MoN2W (space group P3m1) by PET-MAD-S 1.6 (machine-learned potential) => V/N 11.8 Å^3/atom
Th2Cu (space group I4/mcm), on the lattice of Th2Au by r²SCAN (remark: without LO-TO splitting) => highest-frequency Γ mode without LO–TO splitting 111 cm⁻¹
InN2Sc (space group R-3m) by PBE0 => calculated lowest direct band-gap energy E_dir 3.098 eV
O4TiV (space group R-3m) by CHGNet 0.3.0 (machine-learned potential) (remark: without LO-TO splitting) => highest-frequency Γ mode without LO–TO splitting 585 cm⁻¹
Al2O4Zn spinel (space group Fd-3m), +2.25% strain applied along the [111] axis by r²SCAN => calculated lowest direct band-gap energy E_dir 4.516 eV
Cd2STe (space group R3m) by PET-OMat-S (machine-learned potential) => V/N 31.0 Å^3/atom
K2La2O7Sr3 (space group Immm), +1.2% strain applied along the [100] axis by optB88-vdW => V/N 18.7 Å^3/atom
HfTiSe4 (space group Cmmm), +4.5% uniaxial strain along [100], other dimensions held by GGA-PBEsol => DOS within ~0.2 eV of E_F 0.131 states/eV per atom, E_strained − E_unstrained 22.23 meV atom⁻¹, uniaxial stress σ (positive in tension) 6.400 GPa
SnGe5N8 (space group R-3m), -0.8% biaxial strain in the (11-20) plane by GGA-PBEsol => E_strained − E_unstrained 2.303 meV atom⁻¹, direction-averaged in-plane stress σ_ip (positive for tension) -4.135 GPa
AlInO3 (space group R-3c), using the LaAlO3 cell parameters by GGA-PBEsol => nearest-neighbor distance averaged over all atoms 2.000 Å, ⟨d_NN⟩ (In site, 12-fold coordination) 2.702 Å
Al6As6GaSb (space group Imm2) by PBE+D3 => calculated lowest direct band-gap energy E_dir 0.960 eV
S (space group P3121) by LDA => mass per unit volume 2.555 g/cc, nearest-neighbor distance averaged over all atoms 2.086 Å, unit cell dimension c 4.435 Å, ⟨d_NN⟩ (S site, 2-fold coordination) 2.086 Å; vs experimental value: S (cycloheptasulfur (S7)): density 2.09 g/cm³ (single crystal, 193 K)
SnFeGe (space group Ima2), spins alternating (100) planes by r²SCAN => maximum local spin moment 1.544 μB
Co3GeSi2Ti3 (space group P-6) by GGA-PBEsol => DOS within ~0.2 eV of E_F 0.780 states/eV per atom
AgBiBr6Cs2 (space group Fm-3m) by SCAN => V/N 36.1 Å^3/atom
MgSe4Zn3 (space group P3m1) by r2SCAN+D3(BJ)-ATM => static ε_r 8.6
AlN2Y (space group P4/mmm) by r²SCAN => V/N 12.1 Å^3/atom
CaGa6 (space group Pm-3m) by MACE-MPA-0 (machine-learned potential) (remark: doubtful: the cell is unstable against strain in DFT) => elastic tensor component C11 70.30 GPa, elastic tensor component C12 20.87 GPa, elastic tensor component C44 -13.70 GPa
Bi3InSeTe5 (space group Cm) by r²SCAN => calculated lowest direct band-gap energy E_dir 0.978 eV
hexagonal TeZn (space group P63mc) by GGA-PBEsol => elastic tensor component C33 99.76 GPa, elastic tensor component C44 19.50 GPa, VRH Poisson's ratio 0.297, v_L (polycrystal) 3.782 km/s, aggregate shear-wave velocity V_S 2.034 km/s, Debye temperature (elastic) 222.8 K; vs experimental value: TeZn (F-43m): Poisson's ratio 0.31, longitudinal speed of sound 3.8 km/s (298 K), Debye temperature 225.3 K (from elastic constants, ultrasonic elastic constants at low temperature)
rock-salt NbC (space group Fm-3m), +1.6% biaxial strain in the (001) plane by GGA-PBE => lowest optical phonon frequency at Γ (imaginary shown as negative) 465.7 cm⁻¹
CdNa2O6Se2 (space group R-3m) by LDA => mass per unit volume 4.447 g/cc, nearest-neighbor distance averaged over all atoms 1.876 Å, length of lattice vector a 5.540 Å, unit cell dimension c 17.38 Å, ⟨d_NN⟩ (Na site, 9-fold coordination) 2.754 Å
rutile O2W (space group P42/mnm) by LDA => formation energy per atom -2.31 eV/atom; vs experimental value: O2W (P21/c): formation enthalpy -589.5 kJ/mol (298.15 K)
GaInN2 (space group Cm) by MACE-MPA-0+D3(BJ) (machine-learned potential) => formation energy per atom -0.30 eV/atom